Calculated properties

CrMoO8P2 [#12] by r2SCAN meta-GGA => heat of formation -2.28 eV/atom
AlSiTi2Zr [#139] by r2SCAN meta-GGA => net spin moment 0.00 μ_B/atom
Gd2Mg3Ru [#123], transition: Néel by r2SCAN meta-GGA => magnetic disordering energy 10 meV per spin, retention of local moment size upon spin disordering 100 %, pressure of the spin-disordered paramagnetic state relative to the magnetically ordered state 0.0 GPa
quadruple perovskite CaCu3Fe4O12 [#204] by r2SCANh => max. atomic moment 3.39 μ_B, saturation magnetisation μ_0M_s 0.80 T, energy advantage of parallel spin alignment over the best alternative arrangement 23 meV per magnetic atom
Co3Cr2Li3O8 [#22] by r2SCAN+U => V/N 8.9 Å3/atom
lead tin fluoride [#123] by HSE06 hybrid DFT => calculated bandgap 4.39 eV [experimental value: PbSnF4 (fluorite, Fm-3m): band gap 3.5 eV (quenched to room temperature)]
elpasolite F6NaRb2Yb by HSE06 hybrid DFT => calculated bandgap 6.75 eV
TlSe-type In0.5Ga0.5Te by rev-vdW-DF2 => heat of formation -0.29 eV/atom
AgAl3Gd [#107] by r2SCAN meta-GGA => max. atomic moment 7.15 μ_B, saturation magnetisation μ_0M_s 0.00 T, magnitude of the spin polarisation P at the Fermi energy 0.0 %, energy advantage of parallel spin alignment over the best alternative arrangement 0.0 meV per magnetic atom
Li2VBr4 [Cmmm] by r2SCAN+U => heat of formation -1.51 eV/atom
Rh6ThU [#225] by DFT (PBE) => heat of formation -0.68 eV/atom
F4LaRb [#141] by r2SCAN meta-GGA => calculated density 4.59 g cm⁻³, cohesive energy of the solid 5.33 eV/atom
calcium selenogallate [#82] by rev-vdW-DF2 => V/N 26.1 Å3/atom [experimental value: CaGa2Se4 (Fddd): volume 25.00 Å³/atom (diffraction)]
LiCaAs [Pnma] by r2SCAN+rVV10 => calculated density 2.82 g cm⁻³, formation energy ΔE_cp relative to the most competing phases 185 meV/atom, cohesive energy of the solid 3.35 eV/atom
GaHfPt [#190] by r2SCAN meta-GGA => calculated bandgap 0.00 eV
Au2Lu [#139] by DFT (PBE) => calculated density 15.50 g cm⁻³, formation energy ΔE_cp relative to the most competing phases -95 meV/atom, cohesive energy of the solid 4.28 eV/atom, D(E_F) 0.33 per eV per atom
AgAlHg2Se4 [#121] by r2SCAN+rVV10 => calculated density 6.66 g cm⁻³, formation energy ΔE_cp relative to the most competing phases 17 meV/atom, cohesive energy of the solid 2.87 eV/atom
Co2Cu5O7 [#12] by r2SCAN+U => calculated density 6.38 g cm⁻³
I6Ni2Pd [#162] by r2SCAN+rVV10 => max. atomic moment 1.41 μ_B, saturation magnetisation μ_0M_s 0.00 T, energy advantage of parallel spin alignment over the best alternative arrangement -23 meV per magnetic atom
WB2 [Pmmn] by DFT (PBE) => calculated density 11.84 g cm⁻³, formation energy ΔE_cp relative to the most competing phases 10 meV/atom, cohesive energy of the solid 7.32 eV/atom, D(E_F) 0.15 per eV per atom [experimental value: WB2 (hexagonal): density 12.75 g/cm³]
Li4Re5N10 [Cm] by r2SCAN meta-GGA => V/N 9.8 Å3/atom
MgRh2Bi [Fm-3m] by r2SCAN meta-GGA => heat of formation -0.29 eV/atom
Br6HoNa2Rb [#5] by HSE06 hybrid DFT (remark: 4f levels left out) => calculated direct band gap 5.84 eV
Ba2YBSe5 [P-1] by r2SCAN+rVV10 => V/N 28.0 Å3/atom
BGaLi2O4 [#20] by r2SCAN meta-GGA => net spin moment 0.00 μ_B/atom
antimony(III) oxyfluoride [#29] by HSE06+D3 => calculated bandgap 4.48 eV
Au3La2SrTe3 [#189] by DFT (PBE) => heat of formation -1.00 eV/atom
CoO3V [#12] by r2SCAN+U => V/N 13.1 Å3/atom
thulium oxide [#167] by r2SCAN meta-GGA => calculated density 9.35 g cm⁻³ [experimental value: Tm2O3 (cubic, Ia-3): density 8.77 g/cm³]
BCLa2O2 [#107] by r2SCAN meta-GGA => calculated density 5.20 g cm⁻³, formation energy ΔE_cp relative to the most competing phases 580 meV/atom, cohesive energy of the solid 6.25 eV/atom
Hg3Li8S6 [#5] by r2SCAN+rVV10 => net spin moment 0.00 μ_B/atom
Cs2Au2ZnAs2 [C2/m], start: HSE06 by GW (G0W0@HSE06) => calculated bandgap 2.91 eV